{"formula": "cubic RbTaF6 (rubidium hexafluorotantalate(V))", "sg": "Fm-3m, no. 225", "case": "under uniaxial strain of +2% in the [111] direction", "xc": "HSE06 hybrid DFT", "computed band gap [eV]": 8.81}
{"formula": "monoclinic Ba4AsSbBr2", "sg": "P2/m, no. 10", "xc": "PET-MAD-S 1.6 (machine-learned potential)", "volume [Å³/atom]": 40.8}
{"formula": "orthorhombic Tl3VO4 (thallium(I) orthovanadate)", "sg": "Imm2, no. 44", "case": "under uniaxial strain of +1.5% in the [100] direction", "xc": "GW (G₀W₀@HSE06)", "computed smallest direct gap [eV]": 4.249}
{"formula": "rhombohedral RbIrS2", "sg": "R-3m, no. 166", "xc": "DFT (PBEsol)", "remark": "without LO-TO splitting", "highest zone-center phonon [cm-1]": 342}
{"formula": "tetragonal YMoSi", "sg": "P4/nmm, no. 129", "xc": "DFT-LDA", "density of states within about 0.2 eV of the Fermi level [states/eV per atom]": 0.844, "largest spin moment on one atom [μB]": 0.000}
{"formula": "Mn2Co3Tl", "sg": "Cmmm", "xc": "HSE06 hybrid DFT", "remark": "doubtful: it relaxed to a cell whose proportions differ from the given one's by over 8%", "magnetic moment [μB/atom]": 2.29}
{"formula": "NiAs-type aluminium arsenide", "experiment": "AlAs (F-43m): volume 22.67 Å³/atom (diffraction)", "xc": "r2SCAN meta-GGA", "volume [Å³/atom]": 18.1}
{"formula": "tetragonal Ba2HfO4", "sg": "I4/mmm, no. 139", "xc": "GW (G₀W₀@PBEsol)", "computed smallest direct gap [eV]": 4.893}
{"formula": "hexagonal Fe6BSiGe", "sg": "P-6, no. 174", "xc": "DFT (PBEsol)", "computed band gap [eV]": 0.00}
{"formula": "Mg4SeTe3", "sg": "R3m", "xc": "r2SCAN meta-GGA", "lattice constant a [Å]": 4.478, "lattice constant c [Å]": 43.97, "density [g/cm³]": 3.647, "mean distance to the nearest neighbour [Å]": 2.710}
{"formula": "2H-elemental silicon", "case": "(10-10) plane strained biaxially by +1.5%", "experiment": "unstrained Si (Fd-3m): volume 20.02 Å³/atom (298 K, diffraction)", "xc": "WC", "volume [Å³/atom]": 20.5}
{"formula": "tetragonal LiSr2AgO4", "sg": "P4/mmm, no. 123", "case": "under uniaxial strain of +3% in the [001] direction", "xc": "DFT (PBEsol)", "remark": "without LO-TO splitting", "highest zone-center phonon [cm-1]": 588}
{"formula": "epsilon-dititanium nitride", "xc": "DFT (PBEsol)", "density of states within about 0.4 eV of the Fermi level [states/eV per atom]": 0.504, "highest zone-centre vibration of the computed cell [cm⁻¹]": 657.2}
{"formula": "SnSi5", "sg": "I-4m2", "xc": "GW (G₀W₀@HSE06)", "computed smallest direct gap [eV]": 1.000}
{"formula": "orthorhombic LiAgO", "sg": "Cmmm, no. 65", "xc": "HSE06 hybrid DFT", "remark": "doubtful: the cell and its end members may not have kept one structure", "energy of mixing from Li2O and Ag2O in the P42/mnm structure [meV/atom]": -23.99}
{"formula": "SbInSe3", "sg": "P21/m", "case": "on the lattice of SbInS3", "xc": "DFT (PBEsol)", "remark": "without LO-TO splitting", "highest zone-center phonon [cm-1]": 212}